{"compound": "AlSb", "space_group": "P42/mnm", "measured": "AlSb (F-43m): volume 28.86 Å³/atom (diffraction)", "method": "HSE", "volume [Å³ per atom]": 30.9}
{"compound": "Ba2AgIrS4", "space_group": "Amm2", "system": "2 + 2 superlattice", "method": "PET-MAD-S 1.6 (machine-learned potential)", "bulk modulus [GPa]": 43}
{"compound": "IrCo4Ni", "space_group": "C2", "method": "PET-OMat-S (machine-learned potential)", "bulk modulus [GPa]": 160}
{"compound": "GdKSe2", "space_group": "R-3m", "method": "r²SCAN", "mean electron mass [electron masses]": 0.50}